Formula	Space group	System	Method	Result	measured
cubic InRh2Sc(331) slab	Fm-3m, no. 225	-	r²SCAN	surface energy 1.8 J/m²	-
LiTiMoO4	P4122	-	r2SCAN+U with independent particles and r2SCAN+U's gap, at long wavelengths	long-wave birefringence by independent particles 0.009; long-wave refractive index by independent particles 2.27	-
BaNiH3	Pm-3m	-	r²SCAN	density 5.83 g/cm³; energy above competing phases 96 meV/atom; cohesive energy 3.10 eV/atom; states at Fermi level 0.26 per eV per atom	-
antiperovskite InSc3N	Pm-3m, no. 221	-	r²SCAN	density 4.95 g/cm³; energy above competing phases -113 meV/atom; cohesive energy 5.13 eV/atom; states at Fermi level 0.47 per eV per atom	-
monoclinic Hf2BiLaO7	Cc, no. 9	-	r²SCAN	volume 14 Å³ per atom	-
orthorhombic CeBa2S4	Pbam, no. 55	-	phonons at Γ and the response to a field (r2SCAN+rVV10)	static permittivity, as AMSET was given it 13.1; polar phonon's effective energy 31 meV	-
tetragonal Nb6Ta2O	I4/mmm, no. 139	spin-orbit: if heavy	Eliashberg theory (on r2SCAN's linear response, with PBEsol's spin-orbit correction)	coherence length without defects in r2SCAN, with any correction for spin-orbit coupling 191 nm; spread of the superconducting gap over the Fermi surface in r2SCAN, with any correction for spin-orbit coupling 38 %; product of λ and the phonons' mean square energy in r2SCAN, with any correction for spin-orbit coupling 241 meV²	-
HfNiGe	F-43m	-	G0W0@r2SCAN, with spin-orbit coupling where it matters, at 300 K	density-of-states mass of the electrons by G0W0 2.49 mₑ	-
NaLiCa4Sb2O2	Pmm2	-	r2SCAN+rVV10	density 3.56 g/cm³; energy above competing phases 93 meV/atom; cohesive energy 4.14 eV/atom	-
monoclinic MoBaO4	P2_1/c, no. 14	-	r2SCAN+U	bulk modulus 44 GPa	MoBaO4 (scheelite, I41/a): bulk modulus = 56 GPa (high-pressure synchrotron powder X-ray diffraction)
AlCrV2O8	C2/m	-	r2SCAN+U	volume 11 Å³ per atom	-
Mo2O3	P6322	-	r2SCAN+U	formation energy -1.8 eV per atom	-
trigonal AlCoCu2O4	P-3m1, no. 164	-	HSE	theoretical band gap 2.7 eV	-
orthorhombic GeSe	-	temperature: 600, bands: hse06, carriers: electrons, doping: 19	phonons at Γ and the response to a field (r2SCAN+rVV10)	static permittivity, as AMSET was given it 19.1; polar phonon's effective energy 26 meV	-
orthorhombic InCu3Pb2O7	Pmmm, no. 47	-	r²SCAN	magnetic moment 0.0 μB per atom	-
tetragonal SnAl2ZnSb4(102) slab	I-42m, no. 121	-	r²SCAN	ionization energy 4.9 eV	-
perovskite SnCaO3	-	-	DD-RSH-CAM with spin-orbit coupling	theoretical band gap 5.5 eV	optical gap = 4.44 eV (at an unstated temperature)
orthorhombic TaIrCsO6	Imma, no. 74	temperature: 300	r²SCAN	share of the heat-carrying phonons' scattering that is by four-phonon collisions at 300 K by the Boltzmann equation in r2SCAN 14.4 %; free path beyond which half of the heat is carried at 300 K by the Boltzmann equation in r2SCAN 16.2 nm	-
rhombohedral GaSiSe	R-3m, no. 166	-	MPB, on r2SCAN+rVV10 with the gap of HSE06	least pitch of two waveguides at 1550 nm 1270 nm	-
hexagonal Bi3Au2(11-22) slab	P6_3/mmc, no. 194	-	r2SCAN+rVV10	surface energy 0.6 J/m²	-
Ba2InPaS6	P21/c	-	r²SCAN	bulk modulus 65 GPa	-
Cd3MnO4	Pmn21	-	r2SCAN+U	shear modulus 18 GPa; Young's modulus 51 GPa	-
trigonal CoRe3O	P-3m1, no. 164	-	r²SCAN	shear modulus 50 GPa; Young's modulus 131 GPa	-
triclinic W4Sc3CoY4O24	P1, no. 1	-	r2SCAN with spin-orbit coupling	band gap with spin-orbit coupling in r2SCAN 1.71 eV	-
Zn4B6O12S	I-43m	-	r²SCAN	shear modulus 91 GPa; Young's modulus 235 GPa	-
tetragonal WOF4	I4, no. 79	-	r²SCAN	bulk modulus 15 GPa	-
PdTe2	Pnnm	-	r²SCAN	volume 26 Å³ per atom	PdTe2 (P-3m1): volume = 23.90 Å³/atom (113 K, diffraction)
monoclinic HfCrSbO6	P2_1/c, no. 14	-	r2SCAN+U	free path beyond which half of the heat is carried at 300 K by the Boltzmann equation in r2SCAN+U 116.2 nm; share of the heat-carrying phonons' scattering that is by four-phonon collisions at 300 K by the Boltzmann equation in r2SCAN+U 2.2 %	-
trigonal Sn4Ba2Te5S	P-3m1, no. 164	carriers: both	PBEsol, with the gap widened to HSE06's	electronic permittivity with the gap widened to HSE06's 18.0; static permittivity with the gap widened to HSE06's 277.7	-
L10 IrMn	P4/mmm, no. 123	-	r2SCAN, from the Fermi surface	mean plasma frequency 5.13 eV	-
ScTi2B6	P6/mmm	-	r²SCAN	density 4.22 g/cm³; energy above competing phases 1 meV/atom; cohesive energy 6.66 eV/atom; states at Fermi level 0.21 per eV per atom	-
Sc2Os3Al	P63/mmc	-	anisotropic Eliashberg theory in r2SCAN	superconducting temperature by anisotropic Eliashberg theory in r2SCAN 8.1 K	-